First-principles data

We ran r²SCAN+rVV10 with independent particles and HSE06's gap, at long wavelengths on KNa7Be4I16 in Pm (gap: HSE06, wavelength: 589, thickness: 500) and found that its long-wave refractive index by independent particles is 1.86 and its long-wave birefringence by independent particles is 0.010.

We ran r²SCAN+rVV10 on Cs3PdF5 in P4/mbm, no. 127 and found that its energy of formation is -2.53 eV/atom.

When SbSeI in P3m1, no. 156 is calculated with HSE06, the theoretical least direct gap is 1.67 eV.

We ran r2SCAN on LiGa3O2F6 in P-3m1, no. 164 and found that its theoretical least direct gap is 5.13 eV.

When RhBe in Pm-3m is calculated with phonons alone in r²SCAN, at 300 K, the mean free path of electrons at 300 K in r2SCAN is 9.8 nm.

We ran PET-MAD, harmonic (on a structure that the potential relaxed and DFT didn't) on Li6BaPd in Cm, no. 8 (element: Ba) and found that its lowest optical phonon at Γ (negative if imaginary) by a learned potential is 55 cm⁻¹, its highest phonon at Γ without the LO shift by a learned potential is 392 cm⁻¹, its lowest phonon among the waves that double the cell (negative if imaginary) by a learned potential is 20 cm⁻¹, its most imaginary phonon (negative, or 0 if there is none) by a learned potential is 0 cm⁻¹, its top of the phonon spectrum by a learned potential is 404 cm⁻¹ and its mean phonon frequency by a learned potential is 192 cm⁻¹.

We ran r²SCAN+rVV10 on AgGa2O4H in R-3m, no. 166 and found that its net moment is 0.00 μB/atom.

We ran vdW-DF3-opt2 on AgBiTeI2 in P3m1 and found that its energy of formation is -0.26 eV/atom.

When Be2SbN3 in Cmc21, no. 36 is calculated with a calculation of effective masses (r²SCAN on HSE06's structure, without spin-orbit coupling), the hole mass in the lightest direction is 0.54 mₑ, the hole mass in the heaviest direction is 2.01 mₑ, the holes' distance to the next band at their edge is 0.09 eV, the least vertical distance from the electrons' band to the next, near its edge, in r2SCAN is 1.38 eV and the holes' least distance to the next band, among the states near their edge is 0.03 eV.

When La(CN2)F in Cmcm, no. 63 is calculated with HSE06, the theoretical band gap is 3.98 eV.

When SrPd2Zn2 in I4/mmm is calculated with r2SCAN, the resistivity at 300 K of a square wire 8 nm wide in r2SCAN is 23.2 μΩ cm.

We ran PBEsol on MnP-type PdGe (wavelength: 633, thickness: 10) and found that its chroma C* is 2, its share of sunlight that a flat surface absorbs is 41 %, its transmittance of daylight through a film 10 nm thick is 20 %, its width of the hyperbolic range of photon energy is 0.00 eV, its contrast of the reflectance between polarisations at 633 nm is 6 points and its mean absorption of a small sphere in water from 400 to 700 nm is 14.0 μm² per μm³.

We ran r²SCAN+rVV10 on VO2F in Ima2 and found that its density is 3.54 g/cm³ and its cohesive energy is 5.55 eV/atom.

When Mg2RhPt in Fm-3m, no. 225 is calculated with PBEsol, the volume is 14.9 Å³/atom.

We ran r²SCAN+rVV10 on CsSb4O6I in P6/mmm and found that its density is 5.04 g/cm³, its energy above competing phases is 36 meV/atom and its cohesive energy is 4.01 eV/atom.

When BaCeNi2P2 in P-3m1, no. 164 is calculated with r2SCAN, the net moment is 0.00 μB/atom.

When LuAl2Si2 in P-3m1, no. 164 is calculated with PBEsol, the phonon-limited resistivity at 300 K is 12.0 μΩ cm.

When trigonal GeSb2Te4 is calculated with HSE06, the theoretical band gap is 0.52 eV.

When CaMgSi (Pnma) is measured, the band gap is 0.26 eV (photoemission). We ran HSE06 on CaMgSi in Pnma, no. 62 and found that its theoretical band gap is 0.29 eV.

We ran r2SCAN on Cs2PbGeCl6 in Pc, no. 7 and found that its volume is 33.5 Å³/atom.

We ran PBEsol, Reuss's bound at 300 K on Al4ZrN5 in R3m, no. 160 and found that its Reuss bulk modulus at 300 K by PBEsol is 199.5 GPa.

When YCu2Au3 in P6/mmm is calculated with PET-MAD, harmonic, on a structure that the potential relaxed and DFT didn't, the lowest optical phonon at Γ (negative if imaginary) by a learned potential is -29 cm⁻¹, the highest phonon at Γ without the LO shift by a learned potential is 246 cm⁻¹, the lowest phonon among the waves that double the cell (negative if imaginary) by a learned potential is -37 cm⁻¹, the most imaginary phonon (negative, or 0 if there is none) by a learned potential is -37 cm⁻¹ and the top of the phonon spectrum by a learned potential is 260 cm⁻¹.

We ran r2SCAN on CsAu2F7 in C2, no. 5 and found that its energy of formation is -1.61 eV/atom.

We ran linear response in PBEsol on Hf2Cu in I4/mcm and found that its electron-phonon coupling λ is 1.27.